Computed values

Within r²SCAN, AgSc4AlSe8 in P-42m is found to have a volume of 29.0 Å3/atom.

ordered Mg0.5Zn1.5CoSi in P3m1 was studied in PET-OMat-S (machine-learned potential), where its volume equals 13.9 Å3/atom.

Sr2RuAgZn6 in C2/m was studied in PBEsol, where its volume equals 21.6 Å3/atom.

SrCaPd2Al4Si2 in C2 (+2.4% biaxial strain in the (100) plane) was studied in r²SCAN, where its volume equals 19.6 Å3/atom.

Within PBEsol, Ba2MnZnO2SeS in P3m1 (spin-restricted) is found to have a volume of 20.4 Å3/atom.

Within PBEsol, Y2ScFe9 in R-3m is found to have a volume of 13.8 Å3/atom.

KNaPH in P3m1 (under uniaxial strain of +3% in the [11-20] direction) was studied in r²SCAN, where its volume equals 23.4 Å3/atom.

AlSeCl in Pmmn was studied in HSE06+D3, where its volume equals 22.0 Å3/atom.

Within PBEsol, Fe8Al2Si in C2/m (ferromagnetic (010) planes stacked antiferromagnetically) is found to have a volume of 10.9 Å3/atom.

Within PET-MAD-S 1.6+D3(BJ) (machine-learned potential), MgZn3S3Te in P3m1 is found to have a volume of 22.2 Å3/atom.

ordered Hf0.8Zr0.2Mn in P4/mmm was studied in PET-OMat-S (machine-learned potential), where its volume equals 16.0 Å3/atom.

Cu3AsS4 in P-43m (biaxially strained by +2% in the (111) plane) was studied in PBEsol, where its volume equals 18.3 Å3/atom. Experiment gives unstrained Cu3AsS4 (Pmn21) a volume of 18.46 Å³/atom (diffraction).

CdPbF6 in R-3 was studied in PET-MAD-S 1.6+D3(BJ) (machine-learned potential), where its volume equals 12.0 Å3/atom.

Within PBEsol, Fe2Ni7 in P-62m (biaxially strained by +1.2% in the (10-10) plane) is found to have a volume of 10.8 Å3/atom.

Pb3Ge2SSe4 in R3m was studied in PET-OMat-S (machine-learned potential), where its volume equals 26.9 Å3/atom.

gallium tantalate in Pnc2 was studied in HSE06, where its volume equals 10.7 Å3/atom.

Rh3NiGa2 in P-3m1 was studied in PBEsol, where its volume equals 13.0 Å3/atom.

LaGeO2Br in I4mm was studied in SevenNet-l3i5+D3(BJ) (machine-learned potential), where its volume equals 19.5 Å3/atom.

C6H16O4P2 in P-1 (at 4 GPa) was studied in rVV10, where its volume equals 7.5 Å3/atom. Measurements on C6H16O4P2 (P-1) at ambient pressure find a volume of 9.21 Å³/atom (294 K, diffraction).

Within r²SCAN, KCdFBrCl in P1 is found to have a volume of 27.2 Å3/atom.

wurtzite manganese(II) selenide was studied in CHGNet 0.3.0 (machine-learned potential) (remark: not the ground state), where its volume equals 26.4 Å3/atom. In the lab, MnSe (P63mc) shows a volume of 24.70 Å³/atom (diffraction).

Within PBEsol, Zr2HfPdSi4 in Pm (+3.6% uniaxial strain along [100]) is found to have a volume of 16.7 Å3/atom.

Pb4CdS2Se3 in R-3m was studied in r2SCAN+SOC, where its volume equals 26.8 Å3/atom.

Within PBEsol, Sr2NbN3 in C2/c (biaxially strained by +1% in the (001) plane) is found to have a volume of 17.5 Å3/atom.

Within MACE-MPA-0 (machine-learned potential), RbK2Ag3C6 in C2/m is found to have a volume of 25.7 Å3/atom.

cubic antiperovskite Ba3SnO (biaxially strained by +3% in the (001) plane) was studied in PET-MAD-S 1.6 (machine-learned potential), where its volume equals 33.8 Å3/atom. Experimentally, unstrained Ba3SnO (Pm-3m) has a volume of 32.34 Å³/atom (diffraction).

In6WO12 in R-3 (biaxially strained by -1.5% in the (11-20) plane) was studied in PBEsol, where its volume equals 12.2 Å3/atom. Experimentally, unstrained In6WO12 (R-3) has a volume of 12.19 Å³/atom (diffraction).

double perovskite Ba2CoWO6 was studied in PBEsol, where its volume equals 12.9 Å3/atom. In the lab, it shows a volume of 13.33 Å³/atom (diffraction).

Cu5Zn4Al in P4/mmm was studied in PET-OMAD-S (machine-learned potential), where its volume equals 12.4 Å3/atom.

TaOsAgO6 in P312 (biaxially strained by +2% in the (0001) plane) was studied in r²SCAN, where its volume equals 12.9 Å3/atom.

Within LDA, U2SbN2 in P-3m1 (remark: doubtful) is found to have a volume of 17.5 Å3/atom. Experiment gives U2SbN2 (I4/mmm) a volume of 18.70 Å³/atom (diffraction).

Within HSE06, Mg2KAlTe4 in I-42m is found to have a volume of 34.9 Å3/atom.